Computed values

In the lab, Si2Ta (P6222) shows a volume of 14.47 Å³/atom (diffraction). We ran WC on C40 Si2Ta and found that its atomic volume is 14.5 Å³/atom. When Ba2HfO9SrTi2 (Cmmm) (biaxially strained by -2% in the (001) plane) is calculated with r2SCAN meta-GGA, the atomic volume is 12.7 Å³/atom. We ran r²SCAN+rVV10 on FePtNi2 intermetallic (Pmma) and found that its DOS near E_F (about ±0.2 eV) is 0.563 states/eV per atom, its spin polarisation near the Fermi level is -55.20 % and its max. atomic spin moment m_s is 3.289 μ_B. We ran DFT (PBEsol) on Ge2BiSbTe5 (P1) (P1 order with 44% unlike pairs) and found that its ΔH_f is -0.08 eV per atom.